crystal  symmetry  case  experiment  theory  remark  result
MgZn2S2Se  P3m1  Te substituting for S (site 4 of 4), 1 in 16  -  HSE06 hybrid DFT  -  calculated largest energy gap near the Fermi level 2.768 eV; calculated HOMO-LUMO gap 2.768 eV
orthorhombic InS  Pnnm  Ag substituting for S, 1 in 16  undoped InS (Pnnm): band gap 1.9 eV (single crystal, 300 K, optical measurements)  HSE06 hybrid DFT  doubtful  calculated largest energy gap near the Fermi level 0.368 eV; calculated HOMO-LUMO gap 0.000 eV
Al$_{2}$S$_{3}$ (aluminum sulfide)  I4$_{1}$md  -  Al2S3 (α, P61): band gap 4.1 eV (300 K)  RS-DDH  -  calculated largest energy gap near the Fermi level 5.042 eV; calculated HOMO-LUMO gap 5.042 eV
Mg$_{2}$ScNbO$_{6}$  R3  substitutional ruthenium impurity at the niobium site, 1/4 substitution  -  HSE12s  -  calculated largest energy gap near the Fermi level 3.490 eV; calculated HOMO-LUMO gap 3.490 eV; cell spin magnetic moment 3 μB; maximum local spin moment 1.971 μB
Sn$_{2}$S$_{3}$Se  P3m1  substitutional aluminum impurity at the tin site (next to 6 S), 1/8 substitution  -  rev-vdW-DF2  -  calculated largest energy gap near the Fermi level 0.425 eV; calculated HOMO-LUMO gap 0.000 eV
Hg$_{3}$ZrSe$_{2}$Cl$_{6}$  P2$_{1}$/c  substitutional gallium impurity at the mercury site (site 1 of 2), 1/6 substitution  -  B3PW91  -  calculated largest energy gap near the Fermi level 1.583 eV; cell spin magnetic moment 1 μB; maximum local spin moment 0.263 μB
Sc$_{3}$InN$_{4}$  I4/mmm  substitutional carbon impurity at the nitrogen site (next to 2 In and 4 Sc), with 6.25% carbon  -  r2SCAN meta-GGA  doubtful: the moment doesn't fit the electron count, so bands are partly filled on this k-mesh  calculated largest energy gap near the Fermi level 0.384 eV; calculated HOMO-LUMO gap 0.000 eV
InAl$_{5}$P$_{4}$As$_{2}$  Pm  neutral phosphorus vacancy (site 3 of 4), simulation box of 24 atoms  -  r2SCAN meta-GGA  -  calculated largest energy gap near the Fermi level 0.589 eV; calculated HOMO-LUMO gap 0.000 eV
ZrRhAs  F$\bar{4}$3m  neutral arsenic vacancy, simulation box of 24 atoms  -  TASK  -  calculated largest energy gap near the Fermi level 0.668 eV; calculated HOMO-LUMO gap 0.000 eV
Pb4SnSeTe4  R-3m  Ge substituting for Sn, 1 in 4  -  r2SCAN meta-GGA  -  calculated largest energy gap near the Fermi level 0.689 eV; calculated HOMO-LUMO gap 0.689 eV
ordered Rb1.5K0.5ZnGe  Pm, #6  substitutional Cs impurity at the Rb site (site 3 of 3), 1 in 12  -  HSE06 hybrid DFT  -  calculated largest energy gap near the Fermi level 0.842 eV; calculated HOMO-LUMO gap 0.842 eV
Ba$_{3}$Se$_{2}$Po  P$\bar{3}$m1  neutral barium vacancy (next to 6 Se), simulation box of 24 atoms  -  OFR2  -  calculated largest energy gap near the Fermi level 1.950 eV; calculated HOMO-LUMO gap 0.000 eV